Within r2SCAN, Mg at the Ru position (Mg_Ru) in B2 TiRu (Pm-3m) (1 in 16) is found to have a density of states within about 0.4 eV of the Fermi energy of 0.303 states/eV per atom.
TaW2SnS8 (Cm) was studied in optB86b-vdW, where its density of states within about 0.4 eV of the Fermi energy equals 0.302 states/eV per atom.
FeNi2W (P4/mmm) was studied in PBEsol, where its calculated band gap equals 0.00 eV.
a (101)-oriented Ti2Co2In surface (P4/mbm) (10.7 Å film) was studied in r2SCAN, where its average nearest-neighbor distance equals 2.434 Å, its vertical distance between the film's topmost and bottommost nuclei equals 9.882 Å and its minimum distance between any two atoms equals 2.170 Å.
Within HISS, Y2Pd3RhGe4 (C222) is found to have a density of states within about 0.4 eV of the Fermi energy of 0.345 states/eV per atom.
Within r2SCAN, a neutral missing Mo atom (V_Mo) (next to 6 Se) in W2Mo2SSe7 (P3m1) (36-atom cell, from the pure elements) (remark: doubtful: it includes the strain energy of another functional's geometry) is found to have a formation enthalpy of 5.58 eV.
Si at the Al position (Si_Al) in CaAu8Al4 (C2/m) (1 in 8) was studied in r2SCAN, where its density of states within about 0.4 eV of the Fermi energy equals 0.296 states/eV per atom.
A neutral Sn-on-S antisite defect (Sn_S) (next to 3 Sn) in a sheet of Sn2PtS6 (27-atom cell, from the pure elements) was studied in HSE06, where its formation enthalpy equals 2.96 eV.
a (10-10)-oriented AuZn5 surface (P-62m) (4.1 Å film) was studied in vdW-DF2 (remark: doubtful: it includes the strain energy of another functional's geometry), where its surface energy γ equals 0.37 J m-2.
Neutral interstitial He (He_i) in cubic BaF2 (Fm-3m) (24-atom cell) was studied in HSE06, where its calculated width of the largest electronic gap close to E_F equals 8.829 eV and its calculated HOMO-LUMO gap equals 8.829 eV. When undoped BaF2 (Fm-3m) is measured, the band gap is 10.5 eV.
NaNiSO4F (C2/c) was studied in PBEsol+DMFT (remark: not the ground state), where its largest long-lived d-shell local moment in the paramagnetic state equals 1.900 μ_B and its largest equal-time local magnetic moment of any d shell equals 1.927 μ_B.
a (001)-oriented AgS2 surface (Pa-3) (12.2 Å film) was studied in r2SCAN, where its calculated band gap equals 0.00 eV.
Within r2SCAN, a (110)-oriented Au2AgZn surface (P4/mmm) (4.2 Å film) (remark: doubtful) is found to have a density of states within about 0.2 eV of the Fermi energy of 0.203 states/eV per atom.
Within r2SCAN+rVV10, a (110)-oriented RhCo surface (I4_1/amd) (5.1 Å film) is found to have a density of states within about 0.2 eV of the Fermi energy of 0.754 states/eV per atom and a largest atomic spin magnetic moment of 2.246 μ_B.
S at the O position (S_O) (site 12 of 13) in Ta3V3O13 (Cm) (1 in 26) was studied in sX-LDA, where its total spin magnetic moment of the cell equals 8 μ_B and its largest atomic spin magnetic moment equals 1.932 μ_B.
Within r2SCAN+D3(BJ)-ATM+SOC, MgLaPdSi2 (I-4m2) is found to have a density of states within about 0.2 eV of the Fermi energy of 0.247 states/eV per atom.
Cu substituting for Ca in Ca2Nb2O7 (Fd-3m) (1 in 8) was studied in r2SCAN, where its substitutional energy equals 6.28 eV.
The (110) surface of VMo (P4/nmm) (10.8 Å film) was studied in r2SCAN, where its vacuum work function equals 4.68 eV.
CuC2N3 (Cmcm) was studied in LDA, where its calculated width of the largest electronic gap close to E_F equals 2.003 eV and its calculated HOMO-LUMO gap equals 2.003 eV.
HfZr2ZnO (Cmc2_1) was studied in MACE-MPA-0 (machine-learned potential), where its bulk elastic modulus equals 153 GPa.
Sb substituting for Al (6-fold site) in Cu2Al3 (P-3m1) (1 in 18) was studied in r2SCAN, where its cell parameter a equals 4.152 Å, its lattice constant c equals 5.032 Å, its mean dopant-site bond length (CN = 6) equals 2.650 Å and its volume change per atom equals 3.378 %.
Within PBEsol, CsBiSSe (R3m) is found to have an electron band mass of 0.19 m_0.
A neutral missing Cl atom (V_Cl) in AlCl3 (R-3) (32-atom cell) was studied in HSE06+D3(BJ), where its calculated width of the largest electronic gap close to E_F equals 3.297 eV, its calculated HOMO-LUMO gap equals 2.057 eV, its total spin magnetic moment of the cell equals 1 μ_B and its largest atomic spin magnetic moment equals 0.089 μ_B.
Within HSE06@PBE, a (110)-oriented Cd2SeTe surface (Pmn2_1) (8.0 Å film) is found to have a conduction band minimum below the vacuum level of 4.19 eV.